Computed values

r2SCAN run on AgPt2Mg4 (space group R-3m) finished: K_0 = 88 GPa
r2SCAN+rVV10 run on As2Te2Se (space group R-3m) finished: K_0 = 36 GPa
r2SCAN run on Ag4RuY5 (space group P4/mmm) finished: K_0 = 79 GPa
r2SCAN+U run on manganese metasilicate clinopyroxene finished: K_0 = 83 GPa [lab value: bulk modulus = 102 GPa (clinopyroxene P21/c)]
r2SCAN run on ordered Hf3In0.5Al0.5 (space group P4/mmm) finished: K_0 = 111 GPa
r2SCAN run on MnAgAsS3 (space group P4322) finished: K_0 = 49 GPa
r2SCAN run on Y2Pd4GaGe3 (space group P-4m2) finished: K_0 = 127 GPa
r2SCAN+rVV10 run on K3SiS3 (space group C2/m) finished: K_0 = 26 GPa
r2SCAN run on LaPdZn2 (space group Cmcm) finished: K_0 = 77 GPa
r2SCAN run on PdNb8Si2Sb4 (space group I-42m) finished: K_0 = 159 GPa
r2SCAN run on V2Ru3Ge (space group Cmmm) finished: K_0 = 254 GPa
r2SCAN run on Al9Ti2Y3 (space group Immm) finished: K_0 = 87 GPa
r2SCAN+rVV10 run on alpha-tin(II) sulfide (space group Pnma) finished: K_0 = 33 GPa [lab value: bulk modulus = 38.68 GPa (polycrystal, 97% dense, ultrasonic speeds)]
r2SCAN run on InCu4Gd (space group F-43m) finished: K_0 = 114 GPa
r2SCAN run on AuPtMg4 (space group P4/mmm) finished: K_0 = 67 GPa
r2SCAN+rVV10 run on C16H14CdO7 (space group P-1) finished: K_0 = 28 GPa
r2SCAN run on Ru3CoSr2Si4 (space group P-4m2) finished: K_0 = 83 GPa
r2SCAN run on Ag3Zn2Al2 (space group P-1) finished: K_0 = 99 GPa
r2SCAN run on Au4Ca2Sr (space group Immm) finished: K_0 = 55 GPa
r2SCAN run on MgZr2Ti (space group P4/mmm) finished: K_0 = 76 GPa
r2SCAN+rVV10 run on ordered AgIn0.5Ga0.5TeSe (space group C2) finished: K_0 = 50 GPa
r2SCAN run on La5Al2As (space group I4/mcm) finished: K_0 = 49 GPa
r2SCAN run on Hf2Se3 (space group R-3) finished: K_0 = 74 GPa
r2SCAN run on SrAgP2O7 (space group P21/c) finished: K_0 = 63 GPa